First-principles data

compound; symmetry; case; lab value; theory; volume [A^3/atom]
BaLaCuS2Se; Cmcm; -; -; PET-MAD-S 1.6 (machine-learned potential); 26.7
TaAu; Cmme; at 20 gigapascals; -; LDA; 15.7
SrLaAu2P2; P-3m1; uniaxially strained by -3.6% along [11-20]; -; r2SCAN+rVV10+SOC; 22.1
NbSi5C6; P3m1; -; -; PBEsol; 10.9
anatase TiO2; I41/amd; -; volume 12.01 Å³/atom (diffraction); r2SCAN+D3(BJ)-ATM; 11.3
Mg2Cd4SeSTe4; Cm; -; -; r2SCAN; 31.6
MoB2; Pmmn; -; MoB2 (P6/mmm): volume 8.27 Å³/atom (diffraction); MACE-MPA-0 (machine-learned potential); 9.4
Mo2Cu3Ag3; Amm2; -; -; MACE-MPA-0 (machine-learned potential); 15.5
WCo4Al3; I4/mmm; -; -; PBEsol; 11.9
WTi; P42/mmc; -; -; r2SCAN; 16.3
SrCu2SiSe4; I-42m; -; -; HSE06; 23.2
Li2Ca2SbBi; P-6m2; -; -; SG4; 24.5
Ca3Cd2As4; C2/m; -; -; GAM; 25.7
CaGaH5; P21; -; -; PBEsol; 10.1
Ba2MgBi2; Cmc21; -; -; PBEsol; 38.9
ordered MgZn0.5Cd0.5PtO4; Imm2; uniaxially strained by -0.5% along [010]; -; MACE-MPA-0+D3(BJ) (machine-learned potential); 11.7
beta-BeO; -; uniaxially strained by +1% along [110]; unstrained BeO (P42/mnm): volume 6.97 Å³/atom (diffraction); PBEsol; 7.2
W2N; P63/mmc; -; -; r2SCAN-L; 12.3
ordered Hf0.25Zr0.5Ti0.25N; Pmm2; -; -; PBEsol; 11.1
TaSi; Pnma; -; -; HSEsol+SOC; 14.9
Ga2S2Se; I41md; -; -; PBEsol; 24.3
L21 TaNi2Al; -; -; -; LDA; 12.6
RbNa2Sc3Se6; Cm; -; -; r2SCAN; 25.2
Nb3Mo2Co; P4/mmm; -; -; HSE12; 15.7